Calculated properties

[SCAN] tetragonal W2CrPdN in P4/mmm, #123: density of states within about 0.4 eV of the Fermi level = 0.803 states/eV per atom
[optB88-vdW] orthorhombic Ti6RhCu in Fmmm, #69, nickel-for-copper substitution (Ni_Cu), sublattice concentration 1/4 (remark: doubtful: it includes the strain energy of another functional's geometry): substitution energy = -0.57 eV
[HSEsol] MgZn2S2Se in Imm2: electron effective mass = 0.19 electron masses
[HSE06] W2PtPd3 in Pmm2, (110) surface, 4.5 Å film: work function = 5.00 eV
[PBEsol] orthorhombic Ti3Cr2N5 in Immm, #71, (001)-oriented surface, thickness t = 14.6 Å: magnetic moment = 0.42 μB per atom
[HISS+SOC] tetragonal Y2SbTe in P4/mmm, #123, (110)-oriented surface, thickness t = 18.3 Å (remark: doubtful): density of states within about 0.2 eV of the Fermi level = 0.294 states/eV per atom
[r²SCAN+rVV10] 1T-PtS2 in P-3m1, In substituting for Pt, 1 in 9: lattice constant a = 3.581 Å, lattice constant c = 5.034 Å, mean distance from the doped site to its 6 nearest neighbours = 2.582 Å, change in volume per atom = -0.070 %
[PET-MAD-S 1.6 (machine-learned potential)] monoclinic FrNa2LiCu2P2 in C2/m, #12: shear modulus (Hill average) = 15.54 GPa, Young's modulus (Hill average) = 38.86 GPa, highest zone-centre vibration of the computed cell = 504.7 cm⁻¹, Poisson's ratio (Hill average) = 0.250, longitudinal speed of sound in a polycrystal = 3.467 km/s, transverse speed of sound in a polycrystal = 2.002 km/s
[MS-B86bl] Hf4P5 in I4/m: calculated band gap = 0.00 eV
[vdW-DF-C09] Ag2Cu in P4/mmm: density of states within about 0.4 eV of the Fermi level = 0.269 states/eV per atom
[PBEsol] orthorhombic MnFe2Ga3 in Cmmm, #65, ruthenium-for-iron substitution (Ru_Fe), sublattice concentration 1/12: density of states within about 0.4 eV of the Fermi level = 0.688 states/eV per atom, spin polarisation near the Fermi level = -1.50 %, net spin moment of the cell = 0.924 μB, largest spin moment on one atom = 2.635 μB
[PET-MAD-S 1.6+D3(BJ) (machine-learned potential)] chalcopyrite AgGaSe2 in I-42d, #122: elastic constant C44 = 19.39 GPa, Poisson's ratio (Hill average) = 0.368, longitudinal speed of sound in a polycrystal = 3.673 km/s, transverse speed of sound in a polycrystal = 1.676 km/s, elastic Debye temperature = 193.9 K; vs observed: C44 = 21.2 GPa (inelastic neutron scattering), Debye temperature = 156 K (chalcopyrite)
[vdW-DF2] monoclinic VAlO3 in P21/m, #11, (100)-oriented surface, thickness t = 4.9 Å (remark: not the ground state; doubtful: it includes the strain energy of another functional's geometry): surface energy = 1.42 J/m²
[PBEsol] rhombohedral Ru3Ir3Co in R3m, #160, (11-20)-oriented surface, thickness t = 5.3 Å: surface energy = 3.29 J/m²
[r²SCAN+SOC] Mg2ScPd2 in P-3m1, (11-20) surface, 9.0 Å film (remark: doubtful: it includes the strain energy of another functional's geometry): surface energy = 1.13 J/m²
[HSE06] tetragonal SrHfPt in P4/nmm, #129: calculated band gap = 0.00 eV
[HSE06] YAuSi in P-62m, (10-10) surface, 6.0 Å film: calculated band gap = 0.00 eV
[PBEsol] PtGaSi in P4/nmm, (100) surface, 10.2 Å film: surface energy = 1.28 J/m²
[r2SCAN] tetragonal FePt6Cu in P4/mmm, #123: density of states within about 0.4 eV of the Fermi level = 0.767 states/eV per atom, spin polarisation near the Fermi level = -5.52 %, largest spin moment on one atom = 3.570 μB
[r2SCAN] orthorhombic Pt3Au in Cmmm, #65, zinc-for-gold substitution (Zn_Au), sublattice concentration 1/8: lattice constant a = 5.602 Å, lattice constant b = 8.016 Å, lattice constant c = 2.796 Å, mean distance from the doped site to its 12 nearest neighbours = 2.769 Å, change in volume per atom = -0.782 %
[HSE06] monoclinic Zr2TiMoC4 in C2/m, #12, neutral titanium-site vacancy (V_Ti), relative to the pure elements, supercell of 32 atoms (remark: doubtful: it includes the strain energy of another functional's geometry): formation energy = 7.29 eV
[PBEsol] Mo5S7SeTe2, iodine-for-tellurium substitution (I_Te) (site 2 of 2) in a sheet, 16.7% I doping (remark: doubtful): ionization energy = 4.25 eV
[MGGAC] tetragonal NbSiSe in P4/nmm, #129, gallium-for-silicon substitution (Ga_Si), sublattice concentration 1/8: density of states within about 0.4 eV of the Fermi level = 0.362 states/eV per atom
[r2SCAN] CoGeTe in Pbca, (001) surface, 5.5 Å film: ionization energy = 5.12 eV